- Ti3Pt3Ge2Si (space group I-4m2): PET-OMAD-S (machine-learned potential) volume 17 Å³/atom
- InGaSe2 (space group P-6m2): optB88-vdW calculated band gap 0.2 eV
- GeSi5 (space group C2/m), uniaxially strained by -4.5% along [010], zero transverse strain: MACE-MPA-0 (machine-learned potential) energy relative to the unstrained cell 21.13 meV/atom, uniaxial stress, positive in tension -7.245 GPa
- In2TeS (space group R-3m): DFT-LDA density of states within about 0.2 eV of the Fermi level 0.507 states/eV per atom, mean Fermi velocity 7.114 10⁵ m/s
- hcp Li: RPBE density of states within about 0.2 eV of the Fermi level 0.489 states/eV per atom, mean Fermi velocity 7.710 10⁵ m/s
- MgS2 (space group P63/mmc): GGA-PBE lowest optical phonon at the zone centre (negative if imaginary) 46.97 cm⁻¹
- CdIn2S4 (space group Ama2): r²SCAN volume 26 Å³/atom; vs measured: CdIn2S4 (Fd-3m): volume 22.48 Å³/atom (diffraction)
- cuprite (Cu2O), under uniaxial strain of +1.5% in the [111] direction: GGA-PBEsol lattice constant a 4.249 Å, density 6.197 g/cm³, mean distance to the nearest neighbour 1.840 Å, shortest distance from Cu to its first shell of neighbours 1.840 Å, longest distance from Cu to its first shell of neighbours 1.841 Å, mean transverse strain -0.750 %; vs measured: unstrained Cu2O (Pn-3m): a = 4.27 Å; unstrained Cu2O (cuprite, Pn-3m): density 6.1047 g/cm³ (X-ray)
- Mo2Cr (space group P-3m1): MACE-MPA-0 (machine-learned potential) volume 15 Å³/atom
- ilmenite-type ZnGeO3 (space group R-3): GGA-PBEsol calculated smallest direct gap 2.214 eV
- GeBi2Sb2Te7 (space group P3m1): rVV10 volume 34 Å³/atom
- Cs2Sc2SO3 (space group R-3m): DFT-LDA lowest optical phonon at the zone centre (negative if imaginary) -159.4 cm⁻¹
- TaWCo6 (space group P-6m2), -3.6% isotropic strain within the (11-20) plane: GGA-PBE calculated band gap 0.0 eV
- tetragonal BaTiO3 (space group P4mm), under uniaxial strain of -2.4% in the [110] direction: GGA-PBEsol lowest optical phonon at the zone centre (negative if imaginary) 85.62 cm⁻¹, mean electronic relative permittivity 6.062, long-wavelength refractive index (mean over directions) 2.462; vs measured: unstrained BaTiO3 (P4mm): electronic permittivity 5.8 (square of refractive index); unstrained BaTiO3 (perovskite, P4mm): refractive index 2.4
- SnPtSe4, sheet, -2% biaxial strain in its plane: PET-MAD-S 1.6 (machine-learned potential) lowest optical phonon at the zone centre (negative if imaginary) 78.50 cm⁻¹
- Mg2HfZrO6 (space group P4/mmm): r²SCAN mean electron mass 0.30 m_e